compound  symmetry  system  functional  remark  result  measured
ordered Zr1.5Ti0.5VC3  No. 156  -  DFT (PBEsol)  -  computed band gap 0.00 eV  -
Sn5GeAs6  No. 8  -  r2SCAN+rVV10  doubtful: it includes the strain energy of another functional's geometry  energy of formation -0.07 eV/atom  -
tungsten  No. 223  under uniaxial strain of +1% in the [110] direction, other dimensions fixed  optB88-vdW  -  density of states within about 0.2 eV of the Fermi level 0.322 states/eV per atom  -
Ga5P4Sb  Imm2  -0.5% biaxial strain in the (100) plane  PET-MAD-S 1.6 (machine-learned potential)  without LO-TO splitting  top optical phonon 379 cm-1  -
NaFeI4  I-4  -  HSE06 hybrid DFT  not the ground state  computed band gap 2.27 eV  -
carbon diselenide  No. 64  P = 1.5 GPa  rVV10  doubtful: two programs disagree under rVV10  lowest optical phonon at the zone centre (negative if imaginary) 43.71 cm⁻¹  -
NbNiSi  No. 129  -  MACE-MPA-0 (machine-learned potential)  -  lowest optical phonon at the zone centre (negative if imaginary) 126.3 cm⁻¹  -
rutile germania  No. 136  -  DFT (PBEsol)  -  volume 9.4 Å³/atom  volume = 9.23 Å³/atom (diffraction)